DFT results

[DFT (PBEsol)] CdKSbI5Br (P1, No. 1): electron band mass = 0.85 m_e
[DFT (PBEsol)] Mo2BGe (P63/mmc, No. 194) (remark: without LO-TO splitting): top zone-centre optical mode = 651 cm⁻¹
[HISS+SOC] Ba3SnO (Imma) (remark: doubtful: the k-points may have missed a band edge, or a crossing of bands): calculated band gap = 0.4 eV
[DFT (PBEsol)] anatase HfO2 (I41/amd), +2% uniaxial strain along [001]: strain energy = 2.262 meV atom⁻¹, σ (uniaxial, tension positive) = 2.802 GPa
[rVV10] ZrWSe2Te2 (P2/m): ΔE_f = -0.5 eV atom⁻¹
[r2SCAN meta-GGA] Ag2InGaSe2Te2 (C2): softest optical mode frequency at q = 0 (negative if unstable) = 23.08 cm⁻¹
[PBE0@PBE] chalcopyrite magnesium silicon arsenide (I-42d, No. 122): calculated lowest direct bandgap = 2.373 eV; vs experimental value: band gap = 1.83 eV
[HSE06 hybrid DFT] RbCsTeF4Br2 (I-4m2, No. 119): isotropic shear modulus μ (Hill approximation) = 3.71 GPa, Hill-averaged Young's modulus = 10.10 GPa, maximum phonon frequency at Γ (simulation cell) = 485.1 cm⁻¹, energy relative to the composition-weighted average of Rb2TeF4Br2 and Cs2TeF4Br2 in their I4/mmm forms = 2.569 meV atom⁻¹, Poisson's ratio from the Hill-averaged bulk and shear moduli = 0.360, longitudinal wave velocity of the polycrystalline aggregate = 2.205 km/s
[PET-OMAD-S (machine-learned potential)] ordered Hg0.2Cd0.8S0.2Se0.8 (R3m, No. 160): incompressibility = 53 GPa
[DFT (PBEsol)] PtLi5 (P4/mmm, No. 123) (remark: without LO-TO splitting): top zone-centre optical mode = 455 cm⁻¹
[DFT-LDA] Heusler NbRu2Ga (Fm-3m) (remark: without LO-TO splitting): top zone-centre optical mode = 242 cm⁻¹
[LAK] Al2InBSb4 (Amm2, No. 38): density of states within about 0.2 eV of the Fermi energy = 0.027 states/eV per atom
[HISS] Bi4MgO8 (P-1, No. 2), biaxially strained by +1% in the (001) plane: calculated lowest direct bandgap = 2.761 eV, strain energy = 1.694 meV atom⁻¹, avg. in-plane stress (+ = tension) = 1.750 GPa
[HSE03] ZnPt2Ru (I-4m2, No. 119): calculated band gap = 0.0 eV
[MN15-L] pyrite-type magnesium peroxide, uniaxially strained by +3% along [001], zero transverse strain: calculated band gap = 5.4 eV; vs experimental value: MgO2 (Pa-3): optical gap = 4.41 eV (nanostructure, UV-Vis absorption)
[DFT (PBEsol)] In2YCsBr6 (R3, No. 146): one-third of the trace of the high-frequency dielectric tensor = 3.906, n_∞ (orientational average) = 1.976
[DFT (PBEsol)] NbZrB4 (Pmmm, No. 47), SL with (m, n) = (1, 1): density of states within about 0.4 eV of the Fermi energy = 0.251 states/eV per atom, isotropic shear modulus μ (Hill approximation) = 230.4 GPa, Hill-averaged Young's modulus = 540.2 GPa, ħω_p (directional average) = 6.461 eV, ρ_0λ averaged over transport directions = 9.709 10⁻¹⁶ Ω m², Poisson's ratio from the Hill-averaged bulk and shear moduli = 0.172
[SevenNet-l3i5 (machine-learned potential)] VPd2Pt (P4/mmm), -2.4% biaxial strain in the (100) plane: atomic volume = 15 Å3/atom
[HSE06 hybrid DFT] Pb2ZnS3 (Cmcm): atomic volume = 24 Å3/atom
[PBEsol+DMFT] CrNi5 (P4/mmm): calculated band gap = 0.0 eV
[r2SCAN meta-GGA] In2Sb (C2/m, No. 12): atomic volume = 28 Å3/atom
[vdW-DF-cx] WScBe2S3O3 (P1, No. 1) (remark: doubtful: it includes the strain energy of another functional's geometry): ΔE_f = -1.8 eV atom⁻¹
[rVV10] InAlCl6 (C2), +1% biaxial strain in the (001) plane: strain energy = 1.067 meV atom⁻¹, avg. in-plane stress (+ = tension) = 0.682 GPa
[DFT (PBEsol)] ordered In1.5Al0.5PN (Cmm2, No. 35): atomic volume = 19 Å3/atom